Calculated properties

| crystal | space group | functional | DMC cohesive energy [eV atom⁻¹] | experiment |
|---|---|---|---|---|
| Ba3As2O6 | P-1 | diffusion Monte Carlo on cohesion (with LDA's fixed nodes) | 5.04 | - |
| Na2Mg(SO4)2·4H2O | P2_1/c | diffusion Monte Carlo on cohesion (with LDA's fixed nodes) | 4.03 | - |
| SrAl2S4 | Fddd | diffusion Monte Carlo on cohesion (with LDA's fixed nodes) | 4.683 | - |
| Ca2SeBr2 | P-3m1 | diffusion Monte Carlo on cohesion (with LDA's fixed nodes) | 4.25 | - |
| alpha-PbO2-type magnesium hydride | - | diffusion Monte Carlo on cohesion (with LDA's fixed nodes) | 2.36 | MgH2 (P42/mnm): cohesive energy 658.3 kJ/mol, or 2.274 eV per atom (enthalpy of atomisation at 298 K) |
| α-quartz beryllium fluoride | P3_121 | diffusion Monte Carlo on cohesion (with LDA's fixed nodes) | 5.28 | BeF2 (cristobalite): cohesive energy 4.94 eV per atom |
| brenkite (Ca2(CO3)F2) | - | diffusion Monte Carlo on cohesion (with LDA's fixed nodes) | 5.77 | - |
| silicon arsenide | R3m | diffusion Monte Carlo on cohesion (with LDA's fixed nodes) | 3.84 | - |
| SrCa(O2)2 | P4/mmm | diffusion Monte Carlo on cohesion (with LDA's fixed nodes) | 4.42 | - |
| α-lithium orthoborate | - | diffusion Monte Carlo on cohesion (with LDA's fixed nodes) | 5.20 | - |
| NaGeN | P6_3mc | diffusion Monte Carlo on cohesion (with LDA's fixed nodes) | 3.46 | - |
| gamma-Ca2SiO4 | Pnma | diffusion Monte Carlo on cohesion (with LDA's fixed nodes) | 6.159 | - |
| Ca6ZrS8 | Fm-3m | diffusion Monte Carlo on cohesion (with LDA's fixed nodes) | 4.98 | - |
| Mg6SiO8 | Fm-3m | diffusion Monte Carlo on cohesion (with LDA's fixed nodes) | 5.40 | - |
| Ba4B2ON4 | Cmce | diffusion Monte Carlo on cohesion (with LDA's fixed nodes) | 5.27 | - |
| glaserite-type tripotassium sodium diselenate | - | diffusion Monte Carlo on cohesion (with LDA's fixed nodes) | 3.78 | - |
| Li2PbO3 | C2/c | diffusion Monte Carlo on cohesion (with LDA's fixed nodes) | 4.06 | - |
| potassium hexafluorogallate | Fm-3m | diffusion Monte Carlo on cohesion (with LDA's fixed nodes) | 4.20 | - |
| β-silicon triboride | - | diffusion Monte Carlo on cohesion (with LDA's fixed nodes) | 5.718 | - |
| MgSb2(PO4)2(OH)2 | P1 | diffusion Monte Carlo on cohesion (with LDA's fixed nodes) | 4.65 | - |
| β-lithium phosphate | - | diffusion Monte Carlo on cohesion (with LDA's fixed nodes) | 5.07 | - |
| potassium hexabromoselenate | Fm-3m | diffusion Monte Carlo on cohesion (with LDA's fixed nodes) | 2.33 | - |
| BaMgO2 | P3121 | diffusion Monte Carlo on cohesion (with LDA's fixed nodes) | 5.02 | - |
| wurtzite lithium chloride | - | diffusion Monte Carlo on cohesion (with LDA's fixed nodes) | 3.60 | LiCl (Fm-3m): cohesive energy 3.4 eV per atom |
| Li6O(AsO4)Cl | F-43m | diffusion Monte Carlo on cohesion (with LDA's fixed nodes) | 4.25 | - |
| Ba2NH | R-3m | diffusion Monte Carlo on cohesion (with LDA's fixed nodes) | 3.39 | - |
| Mg2Te3O8 | C2/c | diffusion Monte Carlo on cohesion (with LDA's fixed nodes) | 4.02 | - |
| spinel magnesium thioaluminate | - | diffusion Monte Carlo on cohesion (with LDA's fixed nodes) | 4.32 | - |
| cotunnite-type calcium hydride | - | diffusion Monte Carlo on cohesion (with LDA's fixed nodes) | 2.85 | cohesive energy 2.75 eV per atom |
| BN | F-43m | diffusion Monte Carlo on cohesion (with LDA's fixed nodes) | 6.84 | cohesive energy 6.76 eV per atom (with the zero-point energy taken out) |
| AlVO4-type AlPO4 | P-1 | diffusion Monte Carlo on cohesion (with LDA's fixed nodes) | 5.91 | - |
| Sr2(O2)F2 | C2/m | diffusion Monte Carlo on cohesion (with LDA's fixed nodes) | 4.92 | - |